First-principles data

DFT-r2SCAN predicts that triclinic Zr7Ta8ZnC16 in P-1, No. 2 has an average volume per atom of 11.9 Å³ per atom.
DFT-HSE06 gives tetragonal CdZn4Se5 in I-4, No. 82 a calculated bandgap energy of 2.23 eV. Experimentally, Cd0.2Zn0.8Se (alloy, zincblende, F-43m) has a band gap of 2.37 eV (film, 300 K, spectroscopic ellipsometry).
DFT-r2SCAN gives Li2PrGe2 in I4/mmm (remark: 4f moments left out) a total magnetic moment per atom of 0.00 Bohr magnetons per atom.
DFT-r2SCAN predicts that monoclinic Cu2ZnSiSe2S2 in C2, No. 5 has a formation enthalpy of -0.58 eV/atom.